Simulation summary

At the r2SCAN level, trigonal NaInHfF₆ (sodium indium hafnium fluoride) [P312] (+2% biaxial strain in the (10-10) plane) shows a calculated lowest direct band-gap energy E_dir of 4.668 eV.
At the HSE06@PBE level, cristobalite-type GeO₂ [P4₁2₁2] shows a calculated lowest direct band-gap energy E_dir of 5.303 eV. In the lab, GeO2 (rutile, P42/mnm) shows a band gap of 4.68 eV (10 K, optical absorption).
At the r2SCANh level, monoclinic ordered In₀.₆Ga₀.₄As [C2] (+1.2% biaxial strain in the (100) plane) shows a calculated lowest direct band-gap energy E_dir of 0.659 eV.
At the HSE06 level, monoclinic Ba₂LaNbO₆ (barium lanthanum niobium oxide) [C2/m] (-3% uniaxial strain along [010]) shows a calculated lowest direct band-gap energy E_dir of 4.751 eV, a strain energy E_s of 7.123 meV per atom and an axial stress under uniaxial loading (tensile positive) of -4.599 GPa.
At the PBE0 level, monoclinic Sr₂FeCuO₄ (strontium iron copper oxide) [C2/m] (at 1.5 GPa) shows a calculated lowest direct band-gap energy E_dir of 3.443 eV and a largest on-site spin moment of 2.635 μ_B.
At the LDA level, trigonal Ba₃Pb₂Nb₄O₁₅ (barium lead niobium oxide) [P3m1] shows a calculated lowest direct band-gap energy E_dir of 2.831 eV.
At the SCAN0 level, orthorhombic PbHgSe₂ (lead mercury selenide) [Pmc2₁] shows a calculated lowest direct band-gap energy E_dir of 2.424 eV and a median photon energy of the optical transitions of 5.206 eV.
At the HSE06+D3 level, cubic Kr [Fm-3m] (at 4 GPa) shows a calculated lowest direct band-gap energy E_dir of 9.012 eV, an orientationally averaged effective hole mass (harmonic average) of 1.167 m_0, an arithmetic mean of the Voigt and Reuss shear moduli of 7.40 GPa, a modulus of elasticity (Hill average) of 19.79 GPa, a C11 of 25.13 GPa and a C12 of 17.79 GPa. Experimentally, Kr (solid, Fm-3m) at ambient pressure has a band gap of 11.7 eV (from Wannier series limit, n=2 and 3 lines, optical exciton series).
According to ωB97X, PbVO3 [P21/m] (spins alternating (010) planes) has a calculated lowest direct band-gap energy E_dir of 8.202 eV and a largest on-site spin moment of 0.981 μ_B.
At the WC level, LaYAl2O6 [Imm2] shows a calculated lowest direct band-gap energy E_dir of 4.049 eV.
According to DSH, wurtzite BeO has a calculated lowest direct band-gap energy E_dir of 11.48 eV. Measurements on it find a band gap of 10.63 eV (wurtzite, 77 K, direct).
According to PBEsol, rhombohedral NaLi₂Rh₃S₆ (sodium lithium rhodium sulfide) [R-3] (-0.8% uniaxial strain along [0001]) has a calculated lowest direct band-gap energy E_dir of 0.960 eV.
At the r2SCAN+rVV10 level, Cd3Zn2STe4 [Cm] shows a calculated lowest direct band-gap energy E_dir of 1.133 eV.
At the GW (G0W0@r2SCAN) level, tetragonal Ag2 Li1 P1 Se4 [I-4] shows a calculated lowest direct band-gap energy E_dir of 2.234 eV.
At the HSE06@PBE level, Rb2AgBiBr6 [Fm-3m] (-1% uniaxial strain along [111]) shows a calculated lowest direct band-gap energy E_dir of 3.229 eV.
According to DD-RSH-CAM, LiNbO3-type MgTiO₃ [R3c] (+2% biaxial strain in the (0001) plane, other dimensions held) has a calculated lowest direct band-gap energy E_dir of 6.796 eV. Experimentally, unstrained MgTiO3 (R-3) has a band gap of 3.7 eV (298 K).
At the HSE06 level, Ba2PbTe3 [P-3m1] shows a calculated lowest direct band-gap energy E_dir of 2.302 eV and an orientationally averaged effective hole mass (harmonic average) of 0.567 m_0.
At the HSE06+D3 level, monoclinic C₂H₈FN₄O₄P [Cc] (-2.4% uniaxial strain along [001], other dimensions held) shows a calculated lowest direct band-gap energy E_dir of 6.691 eV, a strain energy E_s of 0.822 meV per atom and an axial stress under uniaxial loading (tensile positive) of -0.616 GPa.
At the vdW-DF-cx level, thortveitite-type In₂Ge₂O₇ (-1.2% biaxial strain in the (100) plane) shows a calculated lowest direct band-gap energy E_dir of 1.735 eV. As measured, unstrained In2Ge2O7 (C2/m) has a band gap of 4.43 eV.
According to TPSSh, NiPbH6 [R-3m] has a calculated lowest direct band-gap energy E_dir of 3.177 eV.
According to PBE0, orthorhombic ordered In₀.₄Al₀.₆As₀.₆Sb₀.₄ [Imm2] (+0.5% biaxial strain in the (001) plane) has a calculated lowest direct band-gap energy E_dir of 1.679 eV.
According to rev-vdW-DF2, orthorhombic F5 I1 [Cmc2₁] has a calculated lowest direct band-gap energy E_dir of 4.305 eV.
According to HSE06, trigonal NaMgScI₆ (sodium magnesium scandium iodide) [P312] has a calculated lowest direct band-gap energy E_dir of 3.406 eV.
At the r2SCAN+rVV10 level, rhombohedral N9 Sb1 [R-3] shows a calculated lowest direct band-gap energy E_dir of 3.235 eV.
At the LDA level, tetragonal Br6 Ge1 K2 [I4/m] shows a calculated lowest direct band-gap energy E_dir of 0.866 eV.
At the HSE06 level, cubic Cs₂InBiI₆ (cesium indium bismuth iodide) [Fm-3m] (-1.5% biaxial strain in the (111) plane) shows a calculated lowest direct band-gap energy E_dir of 0.856 eV, a strain energy E_s of 1.695 meV per atom and a direction-averaged in-plane stress σ_ip (positive for tension) of -0.212 GPa.
According to evGW@r2SCAN, monoclinic Ge2 O4 Pt1 [P2₁/c] has a calculated lowest direct band-gap energy E_dir of 2.301 eV and a median photon energy of the optical transitions of 7.602 eV.
According to HSE06, triclinic CsRbBi₂O₅ (cesium rubidium bismuth oxide) [P1] has a calculated lowest direct band-gap energy E_dir of 2.254 eV.
According to mBJ, rhombohedral Rb₂KAg₃Sb₂ (rubidium potassium silver antimonide) [R-3m] has a calculated lowest direct band-gap energy E_dir of 1.994 eV.
At the RS-DDH+SOC level, K3Na2AuO2Te [P-4m2] (+1% biaxial strain in the (001) plane) shows a calculated lowest direct band-gap energy E_dir of 3.777 eV.
At the GW (G0W0@HSE06) level, trigonal BaAgAlF₆ (barium silver aluminum fluoride) [P312] (at 1.5 GPa) shows a calculated lowest direct band-gap energy E_dir of 7.260 eV.
According to QSGW, rhombohedral Al1 La1 O6 P2 [R-3m] (remark: doubtful: the k-points may have missed a band edge, or a crossing of bands) has a calculated lowest direct band-gap energy E_dir of 6.310 eV.